First-principles data

At the r2SCAN+rVV10 level, VIn2AlO6 (R3, #146) shows a largest spin moment on one atom of 1.630 μB.
According to DFT (r2SCAN), scheelite-type KTcO4 (I41/a) has a formation energy of -1.92 eV per atom. Experiment gives it a formation enthalpy of -1022 kJ/mol (assessed cycle from measured solution and combustion enthalpies).
According to r2SCAN+D3(BJ)-ATM+SOC, sulfur-site nitrogen (site 1 of 2) in In3Se2S2 (R3m, #160) (1 in 8) (remark: doubtful: it includes the strain energy of another functional's geometry) has a substitution energy of 1.34 eV.
According to DFT-PBEsol, CaYRhGa (Amm2) has a transverse speed of sound in a polycrystal of 2.026 km/s and an elastic Debye temperature of 240.0 K.
At the DFT (r2SCAN) level, copper-site cadmium in CuInHfSe4 (Imma, #74) (1 in 4) shows a lattice constant a of 7.680 Å, a lattice constant b of 7.862 Å, a lattice constant c of 11.31 Å, a mean distance from the doped site to its 4 nearest neighbours of 2.617 Å and a change in volume per atom of 2.620 %.
According to DFT (LDA), the neutral lithium vacancy (next to 4 Ga and 4 Li) in Li2RhGa (F-43m, #216) (32-atom cell, from the pure elements) has a formation energy of 1.24 eV.
According to r2SCAN+D3(BJ)-ATM, the neutral copper vacancy (site 3 of 3) in CaCu12 (C2/m, #12) (26-atom cell) has a density of states within about 0.4 eV of the Fermi level of 0.308 states/eV per atom.
At the DFT (r2SCAN) level, the neutral gold vacancy in SrAuZnGa2 (I-4m2, #119) (25-atom cell) shows a density of states within about 0.4 eV of the Fermi level of 0.423 states/eV per atom.
At the DD-PBE0 level, the neutral nitrogen vacancy (next to 1 Al, 2 Ga and 1 In) in InGa3Al2N6 (P2, #3) (24-atom cell) (remark: doubtful) shows a net spin moment of the cell of 0.500 μB and a largest spin moment on one atom of 0.111 μB.
At the DFT (r2SCAN) level, vanadium-site titanium in VMoPtNi (Pmmm, #47) (1 in 8) shows a substitution energy of -0.60 eV.
At the revTPSS level, PoHgSe2 (C2/m, #12) (remark: doubtful: it includes the strain energy of another functional's geometry) shows a formation energy of -0.13 eV per atom.
At the DFT (r2SCAN) level, cobalt-site iron in Co2CuSi2 (P4/mbm, #127) (1 in 12) shows a lattice constant a of 6.549 Å, a lattice constant c of 2.572 Å, a mean distance from the doped site to its 13 nearest neighbours of 2.537 Å and a change in volume per atom of 0.082 %.
At the DFT (r2SCAN) level, a film with its surfaces parallel to the (11-20) planes of YIr2O6 (about 10 Å thick (on the ordered crystal's own axes)) (remark: not the ground state) shows a largest spin moment on one atom of 0.427 μB.
At the OFR2 level, BaMgAuAg (R3m, #160) shows a calculated band gap of 0.00 eV.
According to SevenNet-l3i5 (machine-learned potential), Rh2NiAl4 (R-3m) has a volume of 14.5 Å³ per atom.
According to DFT-PBEsol, Ga substituting for Al in ZrCuAl2 (P4/mmm) (1 in 16) has a substitution energy of -0.13 eV.
According to DFT-PBEsol, the (100) surface plane of YB2C (Pbam, #55) (13.4 Å film) has a calculated band gap of 0.00 eV.
According to vdW-DF2, Ga3AlNAs3 (Pm, #6) has a calculated gap between filled and empty levels of 0.000 eV.
According to hybrid DFT (HSE06), Sc5SiSe4 (I4/m, #87) has a density of states within about 0.4 eV of the Fermi level of 0.375 states/eV per atom.
According to HSE06+D3(BJ), molybdenum-site antimony (site 3 of 3) in TiMo3S5Se3 (Cm, #8) (1 in 6) has a density of states within about 0.4 eV of the Fermi level of 0.187 states/eV per atom.
According to N12, the (010) surface plane of ordered CdS0.2Te0.8 (Cm, #8) (9.0 Å film) (remark: doubtful: it includes the strain energy of another functional's geometry) has a surface energy of 0.17 J/m².
According to hybrid DFT (HSE06), ordered W0.25Mo0.75P1.5Sb0.5 (Cm, #8) has a volume of 16.1 Å³ per atom.
At the hybrid DFT (HSE06) level, gallium-site germanium in LaPdGaAl (R3m, #160) (1 in 8) shows a density of states within about 0.4 eV of the Fermi level of 0.473 states/eV per atom.
At the rVV10 level, CsCl-type RhIn shows a density of states within about 0.4 eV of the Fermi level of 0.514 states/eV per atom.